r2SCAN run on Ta3Sn (P4/mmm), Pb atom occupying a Sn lattice site (Pb_Sn), 1 in 8 finished: a-axis length = 4.447 Å, cell parameter along the c axis = 3.762 Å, mean distance between the dopant and its 12 nearest neighbours = 3.007 Å, volumetric strain based on volume per atom = 0.346 %
r²SCAN-L run on Sb3Te2S (P-3m1) finished: computed E_gap (HOMO-LUMO) = 0.015 eV
HSE06 run on SrZrO3 (Pnma), Hf substituting for Sr, 1 in 8 (remark: doubtful: it includes the strain energy of another functional's geometry) finished: substitution energy = 4.67 eV
DD-RSH-CAM run on Rb2SiS3 (C2/m), Se atom occupying a S lattice site (Se_S) (site 1 of 3), 16.7% Se finished: computed widest band gap in the vicinity of the Fermi level = 5.022 eV, computed E_gap (HOMO-LUMO) = 5.022 eV
mBEEF run on Sr2Ag4ZnAl3 (P-4m2), neutral Sr-site vacancy (V_Sr), 40-atom cell, from the pure elements (remark: doubtful: it includes the strain energy of another functional's geometry) finished: E_f = 3.12 eV
HSE06 run on MgTi5Ni6 (C2/m), Sc substituting for Ti (site 2 of 3), 1 in 10 finished: electronic density of states near the Fermi level (within about 0.4 eV) = 0.544 states/eV per atom
MACE-MPA-0 (machine-learned potential) run on ScNiAl (P31m), neutral Sc-site vacancy (V_Sc), 27-atom cell, from the pure elements finished: E_f = 3.13 eV
rVV10 run on Zr3NbS8 (R-3m), neutral S interstitial, 24-atom cell, from the pure elements finished: E_f = 0.92 eV
HSE06 run on LaPd2GaGe (P4/nmm) finished: electronic density of states near the Fermi level (within about 0.4 eV) = 0.546 states/eV per atom
r2SCAN run on Ge5Sn2C (Cmm2) finished: a-axis length = 8.001 Å, lattice parameter b = 7.905 Å, cell parameter along the c axis = 5.671 Å, ρ = 5.673 g cm⁻³, average nearest-neighbor distance ⟨d_NN⟩ = 2.298 Å, average Sn nearest-neighbor distance = 2.288 Å
LDA run on YO2 (C2/m), (010) facet, 7.4 Å film finished: ionisation energy = 4.35 eV
HSE06 run on Rh5Cu (P4/mmm), (110) facet, 5.7 Å film finished: computed E_gap = 0.00 eV
PBEsol run on Rb3As2 (C2/c), (110) facet, 12.6 Å film finished: computed E_gap = 0.00 eV
vdW-DF-cx run on GaAl5 (P-3m1), Pb substituting for Ga, 1 in 4 (remark: doubtful: it includes the strain energy of another functional's geometry) finished: substitution energy = 1.19 eV
PBEsol run on V2Ru (P-3m1), (10-10) facet, 10.7 Å film finished: surface formation energy = 3.07 J/m^2
SevenNet-0 (machine-learned potential) run on LuAg2O4 (I41/a) finished: heat of formation = -1.37 eV/atom
HSE03+SOC run on WReSSe3 (Pmn21), sheet, 1 layer (remark: doubtful: the cells may differ in a second way, such as a distortion that only some of them made, so their differences needn't come from the stated change) finished: work function φ = 4.44 eV
r2SCAN run on Bi2OS2 (C2/m) finished: a-axis length = 11.18 Å, lattice parameter b = 4.154 Å, cell parameter along the c axis = 10.63 Å, ρ = 6.828 g cm⁻³, average nearest-neighbor distance ⟨d_NN⟩ = 2.402 Å, angle between the a and c axes of the conventional cell = 101.0 deg
PBEsol run on NbRhSi (Pnma) finished: electronic density of states near the Fermi level (within about 0.4 eV) = 0.421 states/eV per atom
r2SCAN run on Au2GaTe3 (Cc) finished: a-axis length = 7.613 Å, lattice parameter b = 13.26 Å, cell parameter along the c axis = 7.558 Å
r²SCAN+rVV10 run on Sr2CoOsO6 (I4/m), (100) surface, 11.0 Å film finished: largest atomic spin magnetic moment = 2.749 Bohr magnetons
HSE06 run on Hf2NbSb (P4/mmm), Ta substituting for Nb, 1 in 8 finished: substitution energy = 0.24 eV
HSE06 run on CmPd3, (111)-cut slab, about 7 Å thick, with Pb for the outermost Cm (remark: doubtful) finished: electronic density of states near the Fermi level (within about 0.2 eV) = 0.329 states/eV per atom
DSH run on Cd2ZnSe3 (P31m), Te substituting for Se (next to 3 Cd and 1 Zn), 1 in 18 finished: computed widest band gap in the vicinity of the Fermi level = 2.128 eV, computed E_gap (HOMO-LUMO) = 2.128 eV; vs experiment: undoped Cd2ZnSe3 (alloy, P63mc): band gap 1.99 eV (295 K, photoluminescence)